Calculated properties

DFT-PBEsol run on C (space group Fd-3m), +1.2% biaxial strain in the (001) plane (remark: without LO-TO splitting) finished: maximum zone-center phonon frequency (no LO-TO splitting) = 1290 cm^-1; vs lab value: unstrained C (diamond, Fd-3m): highest zone-centre phonon 1333 cm⁻¹ (single crystal, confocal micro-Raman)
PET-MAD-S 1.6 (machine-learned potential) run on GeAs2S4 (space group Pnma) finished: atomic volume = 24.0 A^3/atom
PBE+D3(BJ) run on BiSb5Se6 (space group P3m1) finished: atomic volume = 27.2 A^3/atom
PBE+D3(BJ) run on wurtzite HgSe (space group P6_3mc), at the lattice parameters of CdSe finished: compression modulus = 57 GPa; vs lab value: unstrained HgSe (zincblende, F-43m): bulk modulus 50 GPa
r2SCAN+D3(BJ) run on InN (space group P-6m2), atoms initially in the WC-type arrangement (remark: doubtful: it includes the strain energy of another functional's geometry) finished: total energy per atom referenced to the wurtzite (B4) structure = 555.9 meV/atom
DFT-PBE run on CdZn3SeTe3 (space group P3m1), at 3 GPa finished: atomic volume = 28.2 A^3/atom
PBE+U run on CoO6TeV (space group P4_2nm) finished: a-axis lattice constant = 4.620 angstrom, lattice parameter c = 9.256 angstrom
DFT-PBEsol run on Co3Ni3PdZn (space group P4mm), (110)-plane biaxial strain: -1.5% finished: DOS within ~0.2 eV of E_F = 1.214 states/eV per atom, spin polarization near the Fermi level = -73.31 %, maximum atom-resolved spin moment = 1.730 Bohr magnetons, strain energy per atom = 4.434 meV/atom, average in-plane stress (tensile positive) = -4.010 GPa
PET-OMat-S (machine-learned potential) run on MgNiO4Pd2 (space group C2/m) finished: compression modulus = 126 GPa
DFT-r2SCAN run on chalcopyrite AgAlSe2 (space group I-42d) finished: atomic volume = 24.6 A^3/atom; vs lab value: volume 23.83 Å³/atom (diffraction)
DFT-PBEsol run on NbZn3 (space group Pm-3m), at the lattice parameters of VZn3 finished: elastic tensor component C44 = 134.6 GPa, Poisson's ratio (Hill) = 0.282, longitudinal sound speed in the polycrystalline material = 6.237 km s⁻¹, polycrystalline shear wave velocity = 3.438 km s⁻¹, θ_D^el = 480.9 K
PET-OMAD-S+D3(BJ) (machine-learned potential) run on As3GaIn3P (space group R3m), uniaxially strained by +3% along [11-20], zero transverse strain finished: strain energy per atom = 6.726 meV/atom, uniaxial tensile stress (negative in compression) = 2.826 GPa
DFT-PBE run on Li8VO6 (space group R-3), +0.75% biaxial strain in the (0001) plane (remark: doubtful: the average over energy may be far from the value at the Fermi level itself, and can even change the other way) finished: DOS within ~0.4 eV of E_F = 0.225 states/eV per atom
PBEsol+D3(BJ) run on LiGaSe2 (space group Ima2) (remark: doubtful: the gap is so narrow that the bands may be inverted) finished: effective mass of electrons = 0.12 m_0
RPBE run on C4GePb5 (space group P3m1) (remark: doubtful: it includes the strain energy of another functional's geometry) finished: enthalpy of formation = 1.24 eV per atom
DFT-PBE run on Ge2Si2Ti3V (space group Pmmm), +1.6% biaxial strain parallel to (001), zero out-of-plane strain finished: strain energy per atom = 5.916 meV/atom, average in-plane stress (tensile positive) = 3.850 GPa
MS2 run on Br2Co, 2D sheet, both in-plane lattice constants changed by +1.5% finished: E_vac − E_CBM = 5.04 eV
GLLB-SC run on Rb2HfI6 (space group Fm-3m) finished: theoretical band gap = 3.53 eV
DFT (LDA) run on PbTi2HfS6 (space group P4/mmm) (remark: doubtful: it includes the strain energy of another functional's geometry) finished: enthalpy of formation = -0.91 eV per atom
PBE+rVV10L run on SeSn2Te (space group Amm2), (001)-plane biaxial strain: +3% finished: theoretical band gap = 0.36 eV
DFT-PBE run on Au4Ge3Si3 (space group P-6m2) finished: theoretical band gap = 0.00 eV
DFT-r2SCAN run on I2SSi (space group C2/m), +1.5% uniaxial deformation along [010] finished: DOS within ~0.2 eV of E_F = 0.452 states/eV per atom
PBE+D3(BJ) run on InS (space group P6_3/mmc) finished: harmonic mean of the directional hole effective masses = 0.257 m_0, polycrystalline shear modulus in the Voigt-Reuss-Hill approximation = 16.06 GPa, isotropic Young's modulus in the Voigt–Reuss–Hill (VRH) scheme = 40.85 GPa, elastic tensor component C11 = 73.15 GPa, elastic tensor component C12 = 24.65 GPa
EAM (force field) run on Cu (space group Fm-3m) finished: longitudinal sound speed in the polycrystalline material = 4.753 km s⁻¹, polycrystalline shear wave velocity = 2.317 km s⁻¹, θ_D^el = 340.4 K; vs lab value: longitudinal speed of sound 5010 m/s (298 K, rolled), transverse speed of sound 2270 m/s (298 K, rolled), Debye temperature 343 K (calorimetric, low temperature)
EAM (force field) run on FePtNi2 (space group Pmma) finished: wavenumber of the lowest-lying optical phonon at the Brillouin zone centre (negative if imaginary) = 80.13 cm^-1
DFT-PBEsol run on cubic perovskite BaNbO3, (001)-plane biaxial strain: -2% finished: DOS within ~0.2 eV of E_F = 0.234 states/eV per atom, strain energy per atom = 14.55 meV/atom, average in-plane stress (tensile positive) = -8.861 GPa
DFT (LDA) run on Co2Ge2Th (space group P4/nmm), AFM, alternating (110) planes (remark: doubtful) finished: maximum atom-resolved spin moment = 0.029 Bohr magnetons
DFT-r2SCAN run on SrPbTiSnO6 (space group Pmmm), at 2.5 GPa finished: a-axis lattice constant = 3.997 angstrom, cell parameter along the b axis = 5.617 angstrom, lattice parameter c = 5.633 angstrom, calculated density = 7.318 g/cc, ⟨d_NN⟩ = 2.132 angstrom, mean Pb-site bond distance (CN = 12) = 2.828 angstrom
DFT-r2SCAN run on Ge3IrLa (space group I4mm), under 4 GPa pressure finished: wavenumber of the lowest-lying optical phonon at the Brillouin zone centre (negative if imaginary) = 98.41 cm^-1
MACE-MPA-0 (machine-learned potential) run on HfN6Ti5 (space group P-31m) finished: wavenumber of the lowest-lying optical phonon at the Brillouin zone centre (negative if imaginary) = 128.0 cm^-1
DFT-PBEsol run on GeMg2O2S2 (space group Cm) finished: smallest first-neighbour distance of magnesium = 2.093 angstrom, maximum first-shell bond length around magnesium = 2.573 angstrom
BLYP run on NiRu3Si8 (space group Pm-3m) (remark: doubtful: it includes the strain energy of another functional's geometry) finished: enthalpy of formation = -0.07 eV per atom